Os3Al (space group #225) by DFT (r2SCAN) → volume per atom 14.1 Å3/atom
PtAlSn (space group #216) by PBEsol+SOC → volume per atom 19.4 Å3/atom
Ag2AuTlTiS4 (space group #111) by hybrid DFT (HSE06) → volume per atom 26.1 Å3/atom
Fr2SbIBr4 (space group #107) by PET-MAD-S 1.6 (machine-learned potential) → volume per atom 43.4 Å3/atom
Au (space group Fm-3m), +3% biaxial strain in the (111) plane by EAM (force field) → volume per atom 17.4 Å3/atom; vs observed: unstrained Au (Fm-3m): volume 16.96 Å³/atom (diffraction)
ordered In0.5Al0.25Ga0.25S (space group #5) by DFT-PBEsol → volume per atom 25.8 Å3/atom
LiYTe2 (space group #156) by DFT (r2SCAN) → volume per atom 31.5 Å3/atom
Li2SiTe3 (space group Cc) by DFT-PBEsol → volume per atom 28.6 Å3/atom